tetragonal ordered InP$_{0.5}$Sb$_{0.5}$(110) in No. 122 (8.8 Å thin film) was studied in HSE06, where its mean distance to the nearest neighbour equals 2.606 Å, its distance between the film's outermost nuclei equals 7.280 Å and its shortest distance between two atoms equals 2.510 Å.
Within HSE06, rhombohedral CoPd(10$\bar{1}$1) in No. 166 (9.1 Å thin film) (remark: doubtful: it includes the strain energy of another functional's geometry) is found to have a surface energy of 1.05 J/m2.
Within mBEEF, monoclinic K$_{2}$HSBr(010) in No. 11 (9.6 Å thin film) is found to have an ionization energy of 5.29 eV.
Within MACE-MPA-0 (machine-learned potential), a neutral Sr vacancy (next to 4 Pd, 6 Sr and 3 Zn) in Sr4PdZn3 in Pmm2 (32-atom cell, from the pure elements) is found to have a defect formation energy of 1.84 eV.
orthorhombic Ta$_{5}$Mn in No. 65 was studied in r2SCAN, where its volume equals 16.8 Å³/atom.
tetragonal AgBiF$_{4}$(101) in No. 123 (6.5 Å thin film) was studied in HSE06, where its theoretical band gap equals 4.49 eV.
The (101) surface of TaPt in P4/mmm (13.8 Å film) was studied in r²SCAN+SOC, where its surface energy equals 2.38 J/m2.
Within HSE06, orthorhombic ordered Sc$_{2}$In$_{0.5}$Al$_{0.25}$Ga$_{0.25}$ in No. 44 is found to have a theoretical band gap of 0.00 eV.
When undoped BiPO4 (P21/c) is measured, the band gap is 3.87 eV (powder, diffuse reflectance). Ge substituting for P in monazite-type BiPO4 in P21/c (1 in 4) was studied in HSE06, where its theoretical widest gap near the Fermi level equals 4.376 eV, its theoretical gap between filled and empty levels equals 0.253 eV, its net spin moment of the cell equals 1 μB and its largest spin moment on one atom equals 0.277 μB.
Experiment gives Nb4N5 (I4/m) a volume of 11.28 Å³/atom (diffraction). tetragonal Nb$_{4}$N$_{5}$ in No. 87 was studied in PET-OMat-S (machine-learned potential), where its volume equals 11.5 Å³/atom.
tetragonal TiV$_{2}$Ge$_{2}$ in No. 127 was studied in r2SCAN, where its energy of formation equals -0.43 eV/atom.
tetragonal ZrPdPtSi$_{2}$ in No. 119 was studied in GAM, where its density of states within about 0.4 eV of the Fermi level equals 0.504 states/eV per atom.
Within HSE06, cubic AgBC$_{4}$P$_{4}$ in No. 215 is found to have a longitudinal speed of sound in a polycrystal of 4.169 km/s, a transverse speed of sound in a polycrystal of 1.433 km/s and an elastic Debye temperature of 160.1 K.
The (101) surface of Sc5ZrIn4 in P4/mmm (9.7 Å film) was studied in optB88-vdW, where its density of states within about 0.2 eV of the Fermi level equals 1.129 states/eV per atom.
Within r²SCAN+rVV10, monoclinic SrY$_{2}$Ni$_{4}$Ga$_{2}$(110) in No. 12 (7.6 Å thin film) is found to have a work function of 3.43 eV.
Within vdW-DF3-opt2, Zr$_{La}$ in tetragonal LaRuFeSi$_{2}$ in No. 119 (1 of 5 replaced) (remark: doubtful: it includes the strain energy of another functional's geometry) is found to have a substitution energy of 0.72 eV.
Within r2SCAN, neutral v$_{O}$ (site 4 of 8) in monoclinic BiMn$_{7}$O$_{12}$ in No. 8 (40-atom cell, chemical potentials of the pure elements) is found to have a defect formation energy of 4.05 eV.
Within PBEsol, hexagonal Au$_{2}$Ga$_{2}$Sb(0001) in No. 194 (6.4 Å thin film) is found to have a surface energy of 0.73 J/m2.
Within PBEsol, cubic MgIrCoAl in No. 216 is found to have a lowest optical phonon at the zone centre (negative if imaginary) of 175.6 cm⁻¹.
Within PBEsol, tetragonal CrIr$_{2}$Rh(100) in No. 139 (7.5 Å thin film) is found to have a surface energy of 3.26 J/m2.
Zn$_{Mg}$ (12-fold site) in monoclinic Mg$_{8}$YAg$_{4}$ in No. 12 (1 of 16 replaced) was studied in SOGGA (remark: doubtful: it includes the strain energy of another functional's geometry), where its substitution energy equals -0.07 eV.
Bi$_{Mn}$ in tetragonal MnFe$_{2}$Al in No. 139 (1 of 8 replaced) was studied in PBEsol, where its substitution energy equals 2.68 eV.
Within HSE06, monoclinic ordered In$_{0.2}$Al$_{0.8}$As$_{0.4}$Sb$_{0.6}$(010) in No. 8 (8.5 Å thin film) is found to have a theoretical smallest direct gap of 1.697 eV.
C$_{O}$ (site 2 of 2) in CaIrO3-type MgSiO$_{3}$ (1 of 36 replaced) was studied in mBEEF (remark: doubtful: it includes the strain energy of another functional's geometry), where its substitution energy equals 8.31 eV.
Neutral v$_{As}$ (9-fold site) in hexagonal ScRh$_{6}$As$_{4}$ in No. 187 (33-atom cell, chemical potentials of the pure elements) was studied in PBEsol, where its defect formation energy equals 2.64 eV.
Within PBEsol, tetragonal Mg$_{2}$ZrRh(100) in No. 139 (8.6 Å thin film) is found to have a density of states within about 0.2 eV of the Fermi level of 0.762 states/eV per atom.
Within HSE06, neutral Rh$_{Ti}$ in tetragonal TiRh$_{2}$Si in No. 139 (32-atom cell, chemical potentials of the pure elements) (remark: doubtful: it includes the strain energy of another functional's geometry) is found to have a defect formation energy of 1.87 eV.
Within HSE06, Mn$_{Ta}$ in wolframite-type ScTaO$_{4}$ (1 of 8 replaced) is found to have a lattice constant a of 4.789 Å, a lattice constant b of 5.649 Å, a lattice constant c of 5.096 Å, a mean distance from the doped site to its 6 nearest neighbours of 1.891 Å and a change in volume per atom of -1.174 %.
tetragonal NbW$_{8}$(100) in No. 139 (19.0 Å thin film) was studied in PBEsol, where its work function equals 4.43 eV.
Within HSE06, tetragonal TaPd$_{2}$(001) in No. 139 (12.5 Å thin film) (remark: doubtful: it includes the strain energy of another functional's geometry) is found to have a surface energy of 2.21 J/m2.
monoclinic GeSeS in No. 7 was studied in r²SCAN+D3(BJ), where its mean electron mass equals 0.63 m_e.
hexagonal MgScPt(10$\bar{1}$0) in No. 189 (12.3 Å thin film) was studied in HSE03, where its work function equals 3.35 eV.